Computed values

Ta4N5 in No. 87, compare: mixture
functional: GGA-PBEsol
volume in PBEsol: 11.01 Å³ per atom
formation energy in PBEsol: -1.261 eV per atom

Sr5La7Cu12O36 in C2, compare: mixture
functional: GGA-PBEsol
volume in PBEsol: 11.14 Å³ per atom
formation energy in PBEsol: -1.833 eV per atom

sodium lanthanum titanate (NaLaTi2O6) in No. 11, compare: structure
functional: GGA-PBEsol
volume in PBEsol: 12.09 Å³ per atom
formation energy in PBEsol: -3.085 eV per atom

spinel MgRh2O4 in Fd-3m, compare: mixture
functional: GGA-PBEsol
volume in PBEsol: 11.07 Å³ per atom
formation energy in PBEsol: -1.310 eV per atom
observed: volume = 11.08 Å³/atom (diffraction)

ZrFeAs in No. 189, compare: mixture
functional: GGA-PBEsol
volume in PBEsol: 15.08 Å³ per atom
formation energy in PBEsol: -0.816 eV per atom
largest moment on an atom in PBEsol: 1.60 μB

SrO2 in I4/mmm, compare: structure
functional: GGA-PBEsol
volume in PBEsol: 13.61 Å³ per atom
formation energy in PBEsol: -1.974 eV per atom
observed: volume = 13.76 Å³/atom (diffraction), formation enthalpy = -633.6 kJ/mol (298 K, Kubaschewski thermochemical tables)

hexagonal Ni2In in No. 194, compare: mixture
functional: GGA-PBEsol
volume in PBEsol: 13.44 Å³ per atom
formation energy in PBEsol: -0.043 eV per atom
observed: volume = 13.56 Å³/atom (diffraction)

NdNi4In in No. 216, compare: mixture
functional: GGA-PBEsol
remark: 4f levels left out
volume in PBEsol: 14.53 Å³ per atom
formation energy in PBEsol: -0.328 eV per atom

Lu4Pd3 in No. 139, compare: mixture
functional: GGA-PBEsol
volume in PBEsol: 20.92 Å³ per atom
formation energy in PBEsol: -0.752 eV per atom

ZrTa6B14 in No. 175, compare: mixture
functional: GGA-PBEsol
volume in PBEsol: 9.16 Å³ per atom
formation energy in PBEsol: -0.772 eV per atom

CsBaInTe3 in No. 63, compare: mixture
functional: GGA-PBEsol
volume in PBEsol: 43.43 Å³ per atom
formation energy in PBEsol: -1.032 eV per atom

Cr2N in P-31m, compare: mixture
functional: GGA-PBEsol
volume in PBEsol: 9.34 Å³ per atom
formation energy in PBEsol: -0.536 eV per atom
largest moment on an atom in PBEsol: 0.00 μB
observed: volume = 9.97 Å³/atom (diffraction), formation enthalpy = -125.52 kJ/mol (single crystal, 298.15 K, adopted from combustion calorimetry and nitrogen equilibrium pressures)